HSE06 run on alpha-LiGaO2 [R-3m] finished: computed least direct gap = 6.12 eV, computed band gap with spin-orbit coupling = 5.92 eV [experiment: LiGaO2 (Pna21): band gap 5.6 eV (powder, optical band gap), optical gap 5.6 eV (at an unstated temperature, on a sample made by ion exchange)]
r2SCAN shifted to the HSE06 gap run on CaLaCuGaO5 [#8] finished: onset of direct absorption at 1 per μm = 3.65 eV, computed onset above band gap = 0.53 eV, onset of direct absorption at 10 per μm = 3.74 eV, direct absorption at 589 nm = 0.00 per μm, efficiency of an ideal solar cell 0.5 μm thick by direct absorption = 0.6 %
r2SCAN+U shifted to the HSE06 gap run on Ca2Fe2O5 [#46] finished: refractive index at 589 nm (along a) = 2.13, refractive index at 589 nm (along b) = 2.10, refractive index at 589 nm (along c) = 2.08
HSE06 run on RbCrP2O7 [#14] finished: sizes of the largest moments within atomic spheres (Cr) = 2.44 μB
HSE06 run on PtBeSi [#62] finished: computed band gap = 0.00 eV
r2SCAN+U run on SrCoTeO5 [#15] finished: log moment slope with log volume = 0.02, hydrostatic bulk modulus = 69.4 GPa
HSE06 run on CaMn2(P2O7)2 [P1] finished: computed band gap = 3.20 eV
r2SCAN+U+rVV10 run on Tl3Fe2Br8 [#1] finished: distance to the next valence band of its spin = 0.49 eV
r2SCAN run on HfZrAl6 [#107] finished: interband ε2 (0.5 eV) = 17, interband ε2 (0.75 eV) = 19, interband ε2 (1 eV) = 27, interband ε2 (1.25 eV) = 27, interband ε2 (1.5 eV) = 27, interband ε2 (2 eV) = 30
r2SCAN+rVV10 run on KOsH2Cl8 [#2] finished: Neel temperature = 45 K, mean field temperature = 69 K, Curie Weiss temperature = -69 K, magnon bandwidth = 12 meV, fastest magnon speed = 8.6 km/s, slowest magnon speed = 4.3 km/s
r2SCAN+rVV10 run on Na3PbIn3Br8 [#166] finished: computed band gap = 2.43 eV
r2SCAN run on TiVRu [#156] finished: mean Bader basin volume (Ti) = 9.7 Å³, mean Bader basin volume (V) = 11.9 Å³, mean Bader basin volume (Ru) = 21.1 Å³